First-principles data

Task: estimate the r2SCAN with the gap of HSE06, with independent particles result for perovskite YTiO3 [Pnma].
Answer: film extinction coefficient at 365 nm 1.20 and 365 nm refractive index (RI) of the film 0.89

Task: estimate the r2SCAN result for TlY3O6 [R-3].
Answer: K0 144 GPa

Q: What does HSE06 give for RuGa2 [Fddd]?
A: The lattice thermal conductivity along the a axis at 300 K from the Boltzmann transport equation with HSE06 is 6.50 W m⁻¹ K⁻¹, the κL along b at 300 K (BTE, HSE06) is 6.31 W m⁻¹ K⁻¹, the lattice thermal cond. κ_latt ∥ c (T = 300 K, HSE06, Boltzmann eq.) is 10.81 W m⁻¹ K⁻¹, the phonon MFP at 50% of cumulative κL at 300 K from the HSE06 Boltzmann transport equation is 19.3 nm, the mean lattice contribution to the thermal conductivity at 300 K with all elements monoisotopic (Boltzmann equation, HSE06) is 8.10 W m⁻¹ K⁻¹ and the Γ_4ph/Γ_total of heat-carrying modes (300 K, BTE, HSE06) is 7.1 %.
Experiment gives RuGa2 (Fddd) a thermal conductivity of 7 W/(m K) (polycrystal, 95% dense, 295 K, laser flash).

Task: estimate the HSEsol result for Aurivillius-phase barium bismuth niobate.
Answer: mean atomic volume 13.2 Å³/atom

Task: estimate the r2SCAN+rVV10 result for ordered Mg0.5Hg0.5Te [R3m].
Answer: theoretical density 5.86 g/cc, energy above the convex hull of competing phases 11 meV/atom and cohesion energy 2.48 eV atom⁻¹

Task: estimate the the Boltzmann equation for a metal (r2SCAN, scaled by Ziman's formula, with PBEsol's spin-orbit correction) result for Ta4SiB [P4/mcc].
Answer: Ziman resistivity ρe-ph at T = 77 K (r²SCAN plus SOC correction, if any) 4.31 uOhm cm

Task: estimate the r2SCAN+rVV10 result for Na2GeS3 [P21/c].
Answer: mean atomic volume 22.8 Å³/atom

Q: What does HSE06 give for LiScSi2O6 [C2/c]?
A: The εs is 8.1.

Q: What does r2SCAN+U give for Li2Fe3WO8 [C2]?
A: The formation enthalpy is -1.92 eV atom⁻¹.

Task: estimate the r2SCAN result for CoGa [P2_1] (remark: the magnetic order is undecided).
Answer: largest atom-resolved magnetic moment 1.29 μB, μ0M 0.00 T, Fermi-level spin polarization magnitude 0.00 % and energy gain of the FM state over the most stable alternative spin configuration -2 meV per magnetic atom

Q: What does harmonic phonons in HSE06 (as a correction to r2SCAN's) give for LiNbO3-type magnesium metastannate (element: O)?
A: The HSE06 rms displacement of O along one axis at 0 K is 0.0516 Å and the HSE06 rms displacement of O along one axis at 298 K is 0.068 Å.

Q: What does r2SCAN give for antiperovskite Ca3AuN?
A: The median-to-maximum ratio of the plasma frequencies along the three principal axes is 1, the flat-surface solar absorptance is 53 %, the T_vis (daylight, 10 nm thick film) is 77 %, the localised surface plasmon Q factor (−ε1/ε2) for 633 nm light is 0.00, the reflectance (633 nm) is 21 % and the difference in %R between polarizations (λ = 633 nm) is 0 points.